Formula	Symmetry	System	Functional	Volume [Å³ per atom]	lab value
ordered ZnS0.5Se0.5	P3m1	under 2 GPa	PET-OMat-S+D3(BJ) (machine-learned potential)	20.5	-
TiZrSi4	Amm2	-	PBE	15.7	-
ordered W0.5Mo0.5N	Pmm2	uniaxial [100] strain of +1.5%	LDA	10.0	-
CaInAs	P6_3/mmc	-	PBEsol	24.6	-
W2MoO9	Cmmm	under 2.5 GPa	RPBE	15.2	-
Nb3WO8	Immm	uniaxial [010] strain of -1.5%	SCAN	11.7	-
GeBiSbS4	I-4m2	-	MACE-MPA-0 (machine-learned potential)	24.1	-
YGaO3	C2/m	-	r2SCAN	12.5	-
ordered Sc0.5In0.5N	R-3m	(10-10) in-plane biaxial strain of +3%	PBE	12.9	-
ilmenite NaSbO3	-	(0001) in-plane biaxial strain of -0.5%	PBEsol	13.1	unstrained NaSbO3 (R-3): volume = 12.92 Å³/atom (diffraction)
TaCr3VN5	Cm	uniaxial [010] strain of +3.6%	PBEsol	8.8	-
P	Cmce	under 2 GPa	optB86b-vdW	17.9	P (Cmce) at ambient pressure: volume = 19.03 Å³/atom (293 K, diffraction)
WAsBr	P-6m2	-	PBE+D3(BJ)	19.2	-
SrZrO3	R3m	-	SevenNet-l3i5+D3(BJ) (machine-learned potential)	14.6	SrZrO3 (Pnma): volume = 13.79 Å³/atom (diffraction)
Nb2O5	Pmmn	-	MACE-MPA-0 (machine-learned potential)	14.7	Nb2O5 (C2/c): volume = 11.91 Å³/atom (diffraction)
Pd4GeSi	P-6m2	at 2.5 GPa	PBEsol	14.0	-